Computed values

We ran r²SCAN+rVV10 on Sn2TeS6 (No. 162) and found that its energy separation ΔE to the next valence band is 1.11 eV. We ran DFT (r2SCAN) on Li4GdTcO6 (No. 5) and found that its electron effective mass m_n* (density of states) is 14 m₀, its effective DOS N_c (T = 300 K) is 1.3e+21 cm^-3, its E(next same-spin CB) − E(lowest CB) is 0.75 eV, its hole effective mass is 11 m₀, its hole DOS effective mass is 16 m₀ and its effective density of states at the valence band edge at 300 K is 1.6e+21 cm^-3. When Ca2InNbO6 (P21/c) is calculated with r²SCAN shifted to the HSE06 gap, the refractive index (589 nm, 9° from c) is 2.07, the refractive index (589 nm, nearly ⊥ bc plane) is 2.09 and the n_b(589 nm) is 2.09. When Sr4Ca (No. 166) is calculated with DFT (r2SCAN) (remark: metallic, and in good metals electrons carry most of the heat), the minimum phonon thermal conductivity is 0.24 W/m·K. When Sn5AsSe4 (I4/m) is calculated with r²SCAN+rVV10, the real dielectric function ε_1(633 nm) is 17 and the imaginary permittivity ε″ at 633 nm is 46. We ran r²SCAN+rVV10 on Ba2Pt (No. 166) and found that its bare plasma frequency ω_pl is 2.50 eV, its v_F,rms is 4.93 ×10⁵ m/s, its ρ_0 × λ is 40.2 ×10⁻¹⁶ Ω m², its lowest Drude plasma frequency is 2.47 eV, its largest principal value of ω_p is 2.52 eV and its product of resistivity and electron mean free path along the most favourable axis is 38.6 ×10⁻¹⁶ Ω m². When C3H4Cl2N4O4 (No. 9) is calculated with r²SCAN+rVV10, the mean atomic volume is 12 Å³/atom. In experiments on C3H4Cl2N4O4 (Cc), the volume is 12.22 Å³/atom (150 K, diffraction). We ran DFT (r2SCAN) on Ti2CuAl3 (R-3m) and found that its shear modulus of elasticity is 93.4 GPa, its Young's modulus E is 225 GPa, its ν is 0.20, its density is 4.40 g/cm³, its K is 127 GPa and its universal anisotropy is 0.04. When Na2LaSbS4 (No. 74) is calculated with DFT (r2SCAN), the ΔH_f is -1.4 eV per atom. When Y4ScSe5 (No. 139) is calculated with DFT (r2SCAN), the N(E_F) is 0.53 per eV per atom. We ran DFT (r2SCAN) on CaMg4Cu2 (No. 65) and found that its resistivity–mean free path product along the worst axis is 11.3 ×10⁻¹⁶ Ω m². When Ta5Ru6Ge (No. 71) is calculated with DFT (r2SCAN), the ΔH_f is -0.4 eV per atom. When Ca4CuIn (No. 15) is calculated with DFT (r2SCAN), the resistivity–mean free path product along the worst axis is 34.8 ×10⁻¹⁶ Ω m². We ran r²SCAN+U on Ca2Co3O8 (No. 2) and found that its K_0 is 148 GPa. We ran DFT (r2SCAN) on BaPt3P3 (No. 223) (remark: elastically unstable) and found that its elastic constant C11 is 128 GPa, its elastic constant C12 is 113 GPa and its elastic constant C44 is -23.2 GPa. When La2Au2SnGe (No. 156) is calculated with DFT (r2SCAN), the bare plasma frequency ω_pl is 1.13 eV, the v_F,rms is 2.74 ×10⁵ m/s, the ρ_0 × λ is 145 ×10⁻¹⁶ Ω m², the lowest Drude plasma frequency is 0.70 eV, the largest principal value of ω_p is 1.30 eV and the product of resistivity and electron mean free path along the most favourable axis is 117 ×10⁻¹⁶ Ω m².